{"formula": "Ti2SiGe", "sg": "Cmmm", "xc": "DFT-PBEsol", "unit-cell parameter a [angstrom]": 3.643, "b [angstrom]": 4.324, "lattice parameter c [angstrom]": 7.542}
{"formula": "ordered Cd0.5Hg0.5S", "sg": "#31", "xc": "DFT-r2SCAN", "unit-cell parameter a [angstrom]": 4.189, "b [angstrom]": 7.230, "lattice parameter c [angstrom]": 6.820, "mass density [g/cm³]": 6.063, "average nearest-neighbor distance [angstrom]": 2.553, "shortest interatomic contact [angstrom]": 2.549}
{"formula": "spinel Co3O4", "case": "magnesium-on-cobalt substitution (4-fold site), on 1 of 12 sublattice sites", "xc": "DFT-PBEsol", "unit-cell parameter a [angstrom]": 7.999, "avg. dopant–NN distance (4 neighbors) [angstrom]": 1.945, "lattice volume change on a per-atom basis [%]": 0.993}
{"formula": "Zn4CdMgO6", "sg": "#1", "xc": "DFT-PBEsol", "unit-cell parameter a [angstrom]": 6.220, "b [angstrom]": 6.220, "lattice parameter c [angstrom]": 8.757}
{"formula": "Ga2In2SSe3", "sg": "#156", "case": "arsenic-on-selenium substitution (site 3 of 3), As doping level: 8.33%", "xc": "PBE+D3(BJ)", "unit-cell parameter a [angstrom]": 3.872, "lattice parameter c [angstrom]": 15.97, "avg. dopant–NN distance (3 neighbors) [angstrom]": 2.439, "lattice volume change on a per-atom basis [%]": -0.662}
{"formula": "SnCu3", "sg": "#194", "case": "indium-on-tin substitution, on 1 of 6 sublattice sites", "xc": "DFT-r2SCAN", "unit-cell parameter a [angstrom]": 5.512, "lattice parameter c [angstrom]": 4.262, "avg. dopant–NN distance (12 neighbors) [angstrom]": 2.743, "lattice volume change on a per-atom basis [%]": -0.128}
{"formula": "Pt3S2Se4", "sg": "#164", "xc": "PBE+D3(BJ)", "unit-cell parameter a [angstrom]": 3.706, "lattice parameter c [angstrom]": 14.32}
{"formula": "Ta", "sg": "#229", "case": "substitutional indium atom, on 1 of 32 sublattice sites", "xc": "DFT-PBE", "unit-cell parameter a [angstrom]": 3.322, "avg. dopant–NN distance (8 neighbors) [angstrom]": 2.941, "lattice volume change on a per-atom basis [%]": 0.466}
{"formula": "ordered Ge0.25Si0.75O2", "sg": "#71", "case": "antimony-on-germanium substitution, on 1 of 4 sublattice sites", "xc": "DFT-PBE", "unit-cell parameter a [angstrom]": 5.562, "b [angstrom]": 6.077, "lattice parameter c [angstrom]": 6.189, "avg. dopant–NN distance (6 neighbors) [angstrom]": 2.051, "lattice volume change on a per-atom basis [%]": 3.054}
{"formula": "GaLiAsI", "sg": "#160", "case": "cadmium-on-lithium substitution, Cd doping level: 14.3%", "xc": "DFT-PBE", "unit-cell parameter a [angstrom]": 4.180, "lattice parameter c [angstrom]": 22.68, "avg. dopant–NN distance (4 neighbors) [angstrom]": 2.834, "lattice volume change on a per-atom basis [%]": 3.099}
{"formula": "beta-Si3N4", "sg": "P63/m", "xc": "DFT-PBE", "unit-cell parameter a [angstrom]": 7.665, "lattice parameter c [angstrom]": 2.927, "mass density [g/cm³]": 3.128, "average nearest-neighbor distance [angstrom]": 1.745, "shortest interatomic contact [angstrom]": 1.743, "observed": "a = 7.61, c = 2.91 Å (β), density = 3.2 g/cm³ (ceramic, hot-pressed, >95% Si3N4)"}
{"formula": "ScInN2", "sg": "P4/mmm", "case": "S substituting for N (next to 2 In and 4 Sc), 1 in 16", "xc": "DFT-PBE", "unit-cell parameter a [angstrom]": 3.290, "lattice parameter c [angstrom]": 4.720, "avg. dopant–NN distance (6 neighbors) [angstrom]": 2.513, "lattice volume change on a per-atom basis [%]": 3.818}
{"formula": "TiZrPb2O6", "sg": "#6", "case": "nitrogen-on-oxygen substitution (next to 1 Zr), on 1 of 18 sublattice sites", "xc": "DFT-PBE", "unit-cell parameter a [angstrom]": 4.178, "b [angstrom]": 7.993, "lattice parameter c [angstrom]": 4.312, "average nearest-neighbor distance at the doped site [angstrom]": 2.193, "lattice volume change on a per-atom basis [%]": 0.388}
{"formula": "Bi2Sb4Te9", "sg": "#1", "case": "arsenic-on-tellurium substitution (site 3 of 9), on 1 of 18 sublattice sites", "xc": "r2SCAN+D3(BJ)", "unit-cell parameter a [angstrom]": 4.281, "b [angstrom]": 10.62, "lattice parameter c [angstrom]": 11.34, "avg. dopant–NN distance (6 neighbors) [angstrom]": 3.011, "lattice volume change on a per-atom basis [%]": -2.108}
{"formula": "Ga2InAs3", "sg": "#8", "xc": "DFT (LDA)", "unit-cell parameter a [angstrom]": 7.053, "b [angstrom]": 12.21, "lattice parameter c [angstrom]": 4.070}
{"formula": "ZnS", "sg": "#8", "xc": "DFT-PBE", "unit-cell parameter a [angstrom]": 6.664, "b [angstrom]": 3.848, "lattice parameter c [angstrom]": 15.89}
{"formula": "anti-CdCl2-type Cs2O", "case": "+2% biaxial strain in the (0001) plane", "xc": "DFT-PBEsol", "unit-cell parameter a [angstrom]": 4.207, "lattice parameter c [angstrom]": 20.28, "observed": "unstrained Cs2O (anti-CdCl2 type, R-3m): a = 4.256, c = 18.99 Å (single crystal, single-crystal X-ray diffraction)"}
{"formula": "wurtzite AlAs", "sg": "#186", "xc": "DFT-PBEsol", "unit-cell parameter a [angstrom]": 4.008, "lattice parameter c [angstrom]": 6.587, "mass density [g/cm³]": 3.692, "average nearest-neighbor distance [angstrom]": 2.457, "mean separation ⟨d⟩ between arsenic and its 4 closest neighbors [angstrom]": 2.460, "observed": "AlAs (F-43m): density = 3.79 g/cm³ (298 K)"}
{"formula": "In2GaAlAs4", "sg": "I-4", "case": "Sn substituting for Al, 1 in 4", "xc": "DFT-PBEsol", "unit-cell parameter a [angstrom]": 5.940, "lattice parameter c [angstrom]": 11.76, "avg. dopant–NN distance (4 neighbors) [angstrom]": 2.637, "lattice volume change on a per-atom basis [%]": 2.493}
{"formula": "SnCdLi2Ge2", "sg": "#160", "xc": "DFT-PBEsol", "unit-cell parameter a [angstrom]": 4.451, "lattice parameter c [angstrom]": 21.80, "mass density [g/cm³]": 5.199, "average nearest-neighbor distance [angstrom]": 2.646, "shortest interatomic contact [angstrom]": 2.554}
{"formula": "In3AsSb2", "sg": "#156", "case": "lead-on-indium substitution (next to 3 As and 1 Sb), Pb doping level: 8.33%", "xc": "DFT-PBEsol", "unit-cell parameter a [angstrom]": 4.549, "lattice parameter c [angstrom]": 11.05, "avg. dopant–NN distance (4 neighbors) [angstrom]": 2.867, "lattice volume change on a per-atom basis [%]": 1.547}
{"formula": "Hf2TiS3Se3", "sg": "P3m1", "xc": "PBE+D3(BJ)", "unit-cell parameter a [angstrom]": 3.583, "lattice parameter c [angstrom]": 17.55}
{"formula": "BiSbSeTe2", "case": "sheet", "xc": "DFT-PBE", "unit-cell parameter a [angstrom]": 4.290, "b [angstrom]": 7.441, "average nearest-neighbor distance [angstrom]": 2.980, "height difference Δz between the highest and lowest atoms [angstrom]": 7.397, "mean separation ⟨d⟩ between selenium and its 3 closest neighbors [angstrom]": 2.872}
{"formula": "ordered Ta0.5Nb0.5N", "sg": "#174", "xc": "DFT-PBEsol", "unit-cell parameter a [angstrom]": 5.189, "lattice parameter c [angstrom]": 5.786, "mass density [g/cm³]": 11.15, "average nearest-neighbor distance [angstrom]": 2.075, "mean separation ⟨d⟩ between niobium and its 3 closest neighbors [angstrom]": 2.119}
{"formula": "HfSTe", "sg": "#156", "xc": "PBE+D3(BJ)", "unit-cell parameter a [angstrom]": 3.734, "lattice parameter c [angstrom]": 24.95}
{"formula": "VTiSi4", "sg": "#11", "xc": "DFT-PBE", "unit-cell parameter a [angstrom]": 6.866, "b [angstrom]": 3.570, "lattice parameter c [angstrom]": 6.985, "mass density [g/cm³]": 4.234, "average nearest-neighbor distance [angstrom]": 2.486, "β (conventional cell) [degrees]": 104.7}
{"formula": "WSnS2Se2", "case": "isolated sheet", "xc": "DFT-PBE", "unit-cell parameter a [angstrom]": 3.453, "b [angstrom]": 6.517, "average nearest-neighbor distance [angstrom]": 2.498, "height difference Δz between the highest and lowest atoms [angstrom]": 3.271, "mean separation ⟨d⟩ between tin and its 6 closest neighbors [angstrom]": 2.757}
{"formula": "AlPdHf", "sg": "#216", "xc": "DFT-PBEsol", "unit-cell parameter a [angstrom]": 6.138}
{"formula": "CrTaHfN3", "sg": "#44", "xc": "DFT-PBEsol", "unit-cell parameter a [angstrom]": 3.067, "b [angstrom]": 4.373, "lattice parameter c [angstrom]": 9.175, "mass density [g/cm³]": 12.24, "average nearest-neighbor distance [angstrom]": 2.120, "shortest interatomic contact [angstrom]": 2.081}
{"formula": "2H-SiC", "sg": "#186", "case": "nitrogen-on-carbon substitution, on 1 of 18 sublattice sites", "xc": "DFT-r2SCAN", "unit-cell parameter a [angstrom]": 3.076, "lattice parameter c [angstrom]": 5.025, "avg. dopant–NN distance (4 neighbors) [angstrom]": 1.909, "lattice volume change on a per-atom basis [%]": -0.358}
{"formula": "β-WP2", "xc": "DFT-PBE", "unit-cell parameter a [angstrom]": 3.188, "b [angstrom]": 11.21, "lattice parameter c [angstrom]": 5.003, "mass density [g/cm³]": 9.128, "average nearest-neighbor distance [angstrom]": 2.280, "shortest interatomic contact [angstrom]": 2.172, "observed": "a = 3.165, c = 4.973 Å (beta, orthorhombic, Cmc21 setting, on the paper's own axes), density = 9.17 g/cm³ (MoP2 type)"}
{"formula": "LiC", "sg": "#71", "case": "magnesium-on-lithium substitution, on 1 of 16 sublattice sites", "xc": "DFT-PBEsol", "unit-cell parameter a [angstrom]": 3.553, "b [angstrom]": 4.842, "lattice parameter c [angstrom]": 5.396, "avg. dopant–NN distance (7 neighbors) [angstrom]": 2.338, "lattice volume change on a per-atom basis [%]": -0.344}